Calculated properties

monoclinic ordered Co2Si0.75Ge0.25 (Pm), moments aligned ferromagnetically
functional: PBE
DOS within ~0.4 eV of E_F: 0.975 states/eV per atom
DOS spin polarization near E_F: -9.65 %
maximum atom-resolved spin moment: 0.431 Bohr magnetons

trigonal InAl2BP4 (P3m1), ε_[0001] = +0.75%, uniaxial
functional: r2SCAN
average volume per atom: 19.6 Å³ per atom

monoclinic MgCd2ZnS4 (Cm)
functional: vdW-DF-C09
calculated smallest valence-to-conduction band gap at the same k-point: 1.719 eV

trigonal Ga5AlN6 (P3m1)
functional: r2SCAN+rVV10
Debye temperature from elastic constants: 668.8 K

orthorhombic Cs2PbO3 (Cmc2_1), at 2 GPa
functional: PBEsol
longest center-to-vertex distance in the Cs coordination polyhedron: 3.258 Å
ΔV/V: -4.297 %

MoPt2Si3 (Pmc21), +3% uniaxial strain along [100], other dimensions held
functional: r2SCAN
calculated band gap E_g: 0.00 eV

hcp cobalt (P6_3/mmc), biaxially strained by +0.8% in the (0001) plane
functional: PBE
remark: without LO-TO splitting
highest phonon wavenumber at q = 0 (without LO–TO splitting): 232 cm-1

omega-phase niobium
functional: PET-MAD-S 1.6 (machine-learned potential)
C11: 229.0 GPa
C12: 142.9 GPa
C13: 72.37 GPa
C33: 347.1 GPa
C44: -15.44 GPa

cubic indium fluoride (Pm-3m), biaxially strained by -3.6% in the (001) plane
functional: r2SCAN
remark: doubtful
hole effective mass m_h* harmonically averaged over directions: 0.885 m₀

Ca2TiMnBi4 (P-4m2)
functional: PBEsol
remark: doubtful
total magnetic moment per atom: 0.35 Bohr magnetons per atom

orthorhombic Pb4Sn2P2O13 (Imm2), same cell size and shape as Pb4Sn2Sb2O13
functional: PBEsol
CBM effective mass: 0.42 m₀

hexagonal TaVC2 (P-6m2), at 3 GPa
functional: PBEsol
lattice constant a: 3.010 Å
unit cell dimension c: 4.987 Å
crystallographic density D_x: 10.86 g/cm3
mean distance to the closest neighbouring atom: 2.111 Å
mean distance between the vanadium site and the 6 closest atoms: 2.081 Å

aluminum nitride, at 3 GPa
functional: PET-MAD-S 1.6 (machine-learned potential)
average volume per atom: 10.3 Å³ per atom
experimental value: AlN (P63mc) at ambient pressure: volume 10.43 Å³/atom (diffraction)

rhombohedral SmCoCu4Cd (R-3m)
functional: PBE
ΔH_f: -0.09 eV atom⁻¹

rhombohedral Hg2PF (R3m), at 3 GPa
functional: PBE
DOS within ~0.2 eV of E_F: 0.187 states/eV per atom

orthorhombic ZrTi2Cd2Sn2 (Fmmm)
functional: PBE
ΔH_f: -0.16 eV atom⁻¹

rhombohedral YLuO3 (R32)
functional: PBEsol
CBM effective mass: 0.41 m₀

trigonal InAl2P2As (P3m1), shear strain of +3.38% between the [1-100] and [11-20] directions
functional: PBE+D3(BJ)
hole effective mass m_h* harmonically averaged over directions: 0.214 m₀

hexagonal cesium magnesium chloride, biaxially strained by +1% in the (0001) plane
functional: PBE
lattice constant a: 7.522 Å
unit cell dimension c: 6.250 Å
crystallographic density D_x: 2.859 g/cm3
mean distance to the closest neighbouring atom: 2.769 Å
shortest Cs–neighbor distance in the first coordination shell: 3.766 Å
longest center-to-vertex distance in the Cs coordination polyhedron: 3.919 Å
experimental value: unstrained CsMgCl3 (P63/mmc): a = 7.269, c = 6.187 Å; unstrained CsMgCl3 (hexagonal, CsNiCl3 type, P63/mmc): density 3.09 g/cm³ (single crystal, X-ray density)

NbTiN (Pmn21)
functional: PET-OMAD-S (machine-learned potential)
Voigt–Reuss–Hill shear modulus: 100.8 GPa
E_Hill: 258.3 GPa

monoclinic ordered GaP0.25As0.75 (Pc), biaxially strained by +3% in the (010) plane
functional: PET-OMat-S (machine-learned potential)
energy relative to the unstrained structure: 17.50 meV per atom
mean biaxial stress (tension positive): 3.860 GPa

HfZrO4 (Pc)
functional: MACE-MPA-0 (machine-learned potential)
average volume per atom: 11.5 Å³ per atom

rhombohedral Ru3Ir (R-3m)
functional: BLYP
DOS within ~0.2 eV of E_F: 0.991 states/eV per atom
mean Fermi speed: 6.326 10⁵ m/s

tetragonal ScGaAs2O8 (P-4)
functional: revPBE
calculated smallest valence-to-conduction band gap at the same k-point: 3.913 eV